DFT results

(100)-oriented TeSe surface in #5, film 22.0 angstroms in thickness / DFT (PBE) / electron affinity 4.6 eV
CGeSi4 in Imm2 / DFT (PBE) (remark: doubtful) / density of states within about 0.2 eV of the Fermi level 0.065 states/eV per atom
TiMoTe4 in C2/m / r2SCAN meta-GGA / density of states within about 0.4 eV of the Fermi level 0.628 states/eV per atom
NiMnP in #189 / DFT (PBEsol) / lattice constant a 5.779 Å / lattice constant c 3.403 Å
magnesium aluminium oxide spinel / MS2 / calculated band gap 5.7 eV
Nb3CN2 in #71 / PET-OMat-S (machine-learned potential) / lowest optical phonon at the zone centre (negative if imaginary) 128.0 cm⁻¹
shandite Sn2Co3S2, neutral S vacancy (VS), 28-atom cell, μi = μi(pure element) / DFT (PBEsol) / formation energy 2.6 eV
(010)-oriented Ca2Ge2Se3Te3 surface in #8, film 7.2 angstroms in thickness / DFT (PBEsol) / electron affinity 4.4 eV
ordered ZrSi0.5Ge0.5 in #31 / r2SCAN meta-GGA (remark: doubtful: it includes the strain energy of another functional's geometry) / formation energy -0.9 eV/atom
galena (lead monosulfide) in #225 / DFT (PBE) / volume 27 Å³/atom; vs experiment: volume = 26.15 Å³/atom (diffraction)
Al2O3 (aluminum(III) oxide), (0001) thin film, thickness of about 9 Å, with substitution of the outermost Al by In / HSE06@PBE / electron affinity 2.2 eV
Sb2ScFeO6 in #160 / DFT-LDA (remark: not the ground state) / volume 13 Å³/atom
(0001)-oriented Al3Lu surface in #194, film 9.2 angstroms in thickness / r2SCAN+rVV10 (remark: doubtful: it includes the strain energy of another functional's geometry) / surface energy 1.5 J/m2
PbZnPd6 in #123, Ag substitutional on Pb (AgPb), on 1 of 4 sublattice sites / SevenNet-l3i5 (machine-learned potential) / substitution energy 0.9 eV
Ru2Pt in Immm, neutral Ru vacancy, 27-atom cell, Pt-rich / r2SCAN meta-GGA / formation energy 2.5 eV
ordered NbW0.5Mo0.5 in #25, Pb substitutional on Nb (PbNb) (site 2 of 4), 25% Pb-doped / SCAN / density of states within about 0.4 eV of the Fermi level 0.590 states/eV per atom
Si2CGe in #156, neutral C vacancy (VC) (site 1 of 2), 32-atom cell, μi = μi(pure element) / DFT (PBEsol) / formation energy 1.1 eV
(100)-oriented BiYNa surface in #139, film 9.0 angstroms in thickness / DFT (PBE) / density of states within about 0.2 eV of the Fermi level 0.846 states/eV per atom
LaSO in Cmce / SevenNet-l3i5 (machine-learned potential) / volume 20 Å³/atom; vs experiment: volume = 19.43 Å³/atom (diffraction)
Na2Sr2CS in P-6 / DFT (PBEsol) / lattice constant a 7.211 Å / lattice constant c 8.594 Å
RuCoNi2PtAl5 in Amm2 / PET-OMat-S (machine-learned potential) / volume 13 Å³/atom
(11-20)-oriented ordered Hf0.5Zr0.5N surface in #187, film 6.3 angstroms in thickness / DFT (PBEsol) (remark: doubtful: it includes the strain energy of another functional's geometry) / surface energy 2.7 J/m2
Mo2WNbS8 in #1, neutral S vacancy (VS) (site 3 of 8), cell size N_atoms = 24 / r2SCAN+rVV10 / density of states within about 0.4 eV of the Fermi level 0.273 states/eV per atom
Ga3AsSb2 in #156, Te substitutional on Sb (TeSb) (site 1 of 2), on 1 of 8 sublattice sites / DFT (PBE) / density of states within about 0.4 eV of the Fermi level 0.129 states/eV per atom
VScBr6 in #162 / DFT-LDA (remark: doubtful) / density of states within about 0.4 eV of the Fermi level 0.440 states/eV per atom / spin polarisation near the Fermi level 96.14 %
CaLi4B2O6 in #58 / HSE06@PBE / calculated band gap 6.5 eV
(10-10)-oriented layered hexagonal aluminium nitride surface, film 11.4 angstroms in thickness / MS2 / electron affinity 2.6 eV; vs experiment: AlN (wurtzite, P63mc): electron affinity = 1.9 eV (298 K)
(100)-oriented Ni4Pd2Fe surface in #12, film 8.5 angstroms in thickness / r2SCAN meta-GGA / density of states within about 0.2 eV of the Fermi level 0.957 states/eV per atom / spin polarisation near the Fermi level -70.77 % / largest spin moment on one atom 3.219 μB
SnIn3Cu2Au2 in #156, Ni substitutional on Au (NiAu) (next to 2 Cu, 3 In and 3 Sn), 25% Ni-doped / DFT (PBEsol) / lattice constant a 4.151 Å / lattice constant c 10.38 Å / mean distance from the doped site to its 8 nearest neighbours 2.589 Å / change in volume per atom -3.263 %
Ce2O3 (dicerium trioxide) in #164 / revPBE / net magnetic moment 0.4 μB/atom
GaIn2Sb3 in #6, Te substitutional on Sb (TeSb) (site 2 of 6), on 1 of 12 sublattice sites / LAK / calculated gap between filled and empty levels 0.000 eV
KSbSe2 in P2/c / DFT (PBE) / shortest distance between two atoms 2.605 Å